Compound & Symmetry & System & experimental value & Theory & Remark & Result \\
\hline
Ga3AlPAs3 & Pm & neutral Al vacancy, 32-atom cell, from the pure elements & - & PBE+D3(BJ) & doubtful: it includes the strain energy of another functional's geometry & defect formation energy 3.86 eV \\
(112̄0) CoZnTe₂ surface & R3m, No. 160 & 6.2 Å film & - & DFT (PBE) & doubtful: it includes the strain energy of another functional's geometry & surface energy γ 0.25 J m-2 \\
SnS₂ & - & 2D form & - & DFT (PBE) & - & cell length a 3.699 Å; vertical height h between the lowest and highest atoms 2.958 Å \\
W3Ge2Si4 & C2/m & (110) surface, 7.6 Å film & - & PBE+SOC & - & workfunction 4.26 eV \\
MgZn₃Si₄O₁₂ & C2, No. 5 & - & - & DFT (PBEsol) & - & elastic Debye temperature θ_D 554.6 K \\
petříčekite (CuSe₂) & - & (100)-oriented surface, 12.4 Å film & - & DFT (PBEsol) & - & average DOS within approximately ±0.2 eV of the Fermi level 0.480 states/eV per atom \\
(112̄0) NiCu surface & P6̄m2, No. 187 & 7.4 Å film & - & DFT (PBEsol) & - & surface energy γ 2.36 J m-2 \\
SiGe & C2/m, No. 12 & - & - & DFT (PBEsol) & - & ΔE_f 0.02 eV atom⁻¹ \\
In3Ga3P2As4 & P2 & N substituting for P, 1 in 4 & - & PBE+D3 & doubtful: it includes the strain energy of another functional's geometry & ΔE_sub 1.28 eV \\
CdHg₂Zn₂Te₅ & Imm2, No. 44 & neutral interstitial mercury (Hgᵢ), 30-atom cell, from the pure elements & - & DFT (PBEsol) & - & defect formation energy 1.44 eV \\
YInSSe₂ & R3m, No. 160 & 2D form, 2 layers & - & PBE+D3(BJ) & doubtful & electron affinity (EA) 6.00 eV \\
W2GeSi3 & Amm2 & (010) surface, 9.2 Å film & - & PBE+rVV10L & doubtful & average DOS within approximately ±0.2 eV of the Fermi level 0.512 states/eV per atom \\
face-centered cubic Ir & - & - & longitudinal speed of sound 5.32 km/s (polycrystal), transverse speed of sound 3050 m/s (fcc), Debye temperature 425 K (A1) & PET-OMAD-S (machine-learned potential) & - & longitudinal sound velocity v_l (polycrystalline) 5.675 km/s; transverse wave speed c_T in a polycrystalline solid 3.382 km/s; elastic Debye temperature θ_D 462.1 K \\
InGaAl₂Sb₄ & Cm, No. 8 & - & - & PET-OMat-S (machine-learned potential) & - & G_Hill 24.64 GPa; isotropic Young's modulus in the Voigt–Reuss–Hill (VRH) scheme 62.39 GPa; Poisson's ratio (Hill) 0.266; hardness (Vickers, empirical estimate) 3.721 GPa; longitudinal sound velocity v_l (polycrystalline) 4.029 km/s; transverse wave speed c_T in a polycrystalline solid 2.275 km/s \\
(110) zinc-blende InSb surface & - & 14.1 Å film & - & DFT (PBE) & - & surface energy γ 0.35 J m-2 \\
AgCuAl & - & (100) surface slab, about 8 Å thick, with Ir for the outermost Ag & - & DFT (r2SCAN) & - & workfunction 4.50 eV \\
Sc₃AlN₄ & Pm3̄m, No. 221 & - & - & DFT (LDA) & - & ΔE_f -2.11 eV atom⁻¹ \\
Mn2P2As3Br3 & P31m & - & - & DFT (PBE) & doubtful: it includes the strain energy of another functional's geometry & ΔE_f -0.17 eV atom⁻¹ \\
Hf₂ZrS₄Te₂ & C2/m, No. 12 & 2D form, 1 layer & - & r2SCAN+D3(BJ) & - & ΔE_f -1.51 eV atom⁻¹ \\
Hf4ZrN5 & I4/mmm & - & - & PET-OMat-S (machine-learned potential) & - & G_Hill 133.9 GPa; isotropic Young's modulus in the Voigt–Reuss–Hill (VRH) scheme 341.2 GPa; elastic tensor component C11 420.6 GPa; elastic tensor component C12 213.3 GPa; elastic tensor component C13 121.6 GPa; elastic tensor component C33 512.7 GPa \\
(001) Ta₃Ge₄Si₂ surface & C2, No. 5 & 6.7 Å film & - & DFT (PBEsol) & - & average DOS within approximately ±0.2 eV of the Fermi level 0.889 states/eV per atom \\
InGaAsP & I2₁2₁2₁, No. 24 & - & - & DFT (PBEsol) & - & largest normal-mode wavenumber at the simulation cell's Brillouin-zone center 335.2 cm^-1; E_mix (ref. InGaAs₂ and InGaP₂, both P4̄m2) 3.294 meV atom⁻¹ \\
Si₂CGe & P3m1, No. 156 & neutral germanium-on-silicon antisite defect (Ge_Si) (4-fold site), 36-atom cell, from the pure elements & - & DFT (PBEsol) & - & defect formation energy 0.54 eV \\
CsKAg₂TiTe₄ & Pma2, No. 28 & - & - & DFT (PBEsol) & - & cell volume per atom 33.1 Å³ per atom \\
Mg3Cd2Be3S8 & Cmm2 & - & - & TPSS & - & electron effective mass 0.26 m_0 \\
InGaS₂ & P3̄m1, No. 164 & 2D form, 4 layers & - & PBE0@PBE & - & IP 6.51 eV \\
HfTaSe₂Te₂ & Pm, No. 6 & 2D form, 2 layers & - & rVV10 & doubtful & workfunction 4.80 eV \\
WAs₂ & C2/m, No. 12 & - & - & DFT (r2SCAN) & doubtful: it includes the strain energy of another functional's geometry & ΔE_f -0.07 eV atom⁻¹ \\
InGaSSe & R3m, No. 160 & - & - & rSCAN & - & electron effective mass 0.15 m_0 \\
TiNb₃Li₄ & Im3̄m, No. 229 & - & - & SevenNet-0 (machine-learned potential) & - & ΔE_f 0.55 eV atom⁻¹ \\
LiNbO3-type MgSiO₃ & - & - & MgSiO3 (enstatite, Pbca): band gap 8.8 eV (300 K, normal-incidence specular reflectance) & DFT (PBEsol) & - & theoretical energy band gap 4.94 eV \\
SnSiO₄ & Pmn2₁, No. 31 & - & - & DFT (PBEsol) & - & ΔE_f -2.16 eV atom⁻¹ \\